{"compound": "Ni5Co2Fe", "space_group": "Pm", "method": "GGA-PBEsol", "mean distance from Ni to its 12 nearest neighbours [Å]": 2.455}
{"compound": "AlInPSb", "space_group": "Pmm2", "method": "HSEsol", "remark": "doubtful: the step to a band edge, which was taken from another method's bands, may not hold here", "calculated band gap [eV]": 0.0}
{"compound": "ordered In0.5Al0.5Sb (11-20)", "space_group": "P3m1", "system": "9.1 Å thin film", "method": "DFT-LDA", "calculated band gap [eV]": 1.0}
{"compound": "Ca4PAsI2", "space_group": "C2/m", "method": "GGA-PBE", "shortest distance between two atoms [Å]": 2.861}
{"compound": "MgCaF4 (010)", "space_group": "Cmmm", "system": "7.1 Å thin film", "method": "PBE+D3", "remark": "doubtful: the cell isn't fully relaxed", "surface energy [J/m2]": 0.6}
{"compound": "antifluorite dipotassium monosulfide (111)", "system": "8.3 Å thin film", "method": "DFT-LDA", "mean distance to the nearest neighbour [Å]": 3.106, "distance between the film's outermost nuclei [Å]": 6.226, "shortest distance between two atoms [Å]": 3.100}
{"compound": "Li5NCl2", "space_group": "R-3m", "system": "O substitutional on N (ON), substitution level 1/4", "method": "PBE0", "remark": "doubtful: the run may have ended in a false, metastable or unconverged electronic or spin state", "calculated widest gap near the Fermi level [eV]": 3.406, "net spin moment of the cell [μB]": 0.000, "largest spin moment on one atom [μB]": 0.000}
{"compound": "tetragonal AuCsCl3 perovskite", "space_group": "I4/mmm", "system": "neutral interstitial Cu atom (Cu_i), 30-atom supercell, referenced to the pure elements", "method": "r2SCAN meta-GGA", "remark": "doubtful: it includes the strain energy of another functional's geometry", "formation energy [eV]": 0.7}
{"compound": "ordered WS1.5Te0.5", "space_group": "R3m", "system": "vanadium substitutional on W (next to 3 S and 3 Te), substitution level 1/8", "method": "PBE+D3(BJ)", "lattice constant a [Å]": 3.242, "lattice constant c [Å]": 37.13, "mean distance from the doped site to its 6 nearest neighbours [Å]": 2.505, "change in volume per atom [%]": -0.672}
{"compound": "Mo2S3Se", "space_group": "Cm", "system": "sheet, 2 layers", "method": "HSE06@PBE", "calculated band gap [eV]": 1.6, "measured": "Mo2S3Se (alloy, P63/mmc): optical gap 1.79 eV (1 layer, photoluminescence)"}
{"compound": "zinc-blende gallium monophosphide (110)", "system": "7.7 Å thin film", "method": "HSE06@PBE", "electron affinity [eV]": 3.9, "measured": "electron affinity 3.45 eV (single crystal, (110) face, cleaved surface, approximate preliminary value, photoemission)"}
{"compound": "MgCdO2", "space_group": "P4/mmm", "method": "r²SCAN+rVV10", "remark": "doubtful: it includes the strain energy of another functional's geometry", "energy of mixing from MgO and CdO in the Fm-3m structure [meV/atom]": 169.2}
{"compound": "Sb2SeTe2", "system": "P substituting for Se in a sheet, 25% P", "method": "GGA-PBE", "remark": "doubtful", "work function [eV]": 4.9}
{"compound": "PtMoS3Se", "space_group": "Pm", "system": "ultrathin sheet, 1 layer thick", "method": "rVV10", "calculated band gap [eV]": 0.3}
{"compound": "ordered InAs0.5Sb0.5 (11-20)", "space_group": "P3m1", "system": "8.9 Å thin film", "method": "HSE06 hybrid DFT", "calculated smallest direct gap [eV]": 1.572, "measured": "InAs0.5Sb0.5 (alloy, zinc blende, F-43m): band gap 0.11 eV (film, 5 K, magneto-infrared transmission)"}
{"compound": "GeSi2C3", "space_group": "P3m1", "system": "neutral Ge vacancy (VGe), 24-site supercell", "method": "GGA-PBE", "mean outward shift of the defect site's first shell of neighbours [Å]": 0.167, "largest shift of a host atom [Å]": 0.182}